## Sr2ZnSn2OS6 (space group #113)
vdW-DF2 results
ΔHf: -1.4 eV/atom

## rubidium tetrachloroaurate(III) (RbAuCl4) (space group #15)
vdW-DF3-opt2 results
calculated direct gap Eg^dir: 1.82 eV

## tantalum(IV) chloride (TaCl4) (space group #12)
PBE0 results
V/N: 31 Å3/atom
experimental value: volume = 24.57 Å³/atom (diffraction)

## Ba9SrTi10O30 (space group #75)
PBEsol results
ΔHf: -3.2 eV/atom

## Co2FeSi (space group #225)
r2SCAN+D3 results
local spin moment on Co: 1.53 μ_B
local spin moment on Fe: 3.09 μ_B
experimental value: ordered moment = 1.2 μB (L2_1 full Heusler, for Co, 300 K, XMCD at L2), ordered moment = 2.6 μB (L2_1 full Heusler, for Fe, 300 K, XMCD at L2)

## FeB-type titanium monosilicide
OFR2 results
lattice constant a: 6.483 angstrom
lattice parameter b: 3.626 angstrom
unit-cell parameter c: 4.971 angstrom
experimental value: a = 6.55, b = 3.64, c = 4.99 Å (published cell of synthetic TiSi, on the paper's own axes)

## chalcopyrite silver thioaluminate (space group #122), r2SCAN-optimized structure
r2SCAN with independent particles and HSE06's gap, where absorption reaches 1 per μm results
calculated opt. band gap: 3.35 eV
experimental value: band gap = 3.13 eV (single crystal, room-temperature gap)

## hexagonal perovskite Ba5Ta4O15
r2SCAN results
calculated VBM–CBM gap: 3.6 eV
experimental value: band gap = 3.9 eV (layered perovskite type, powder)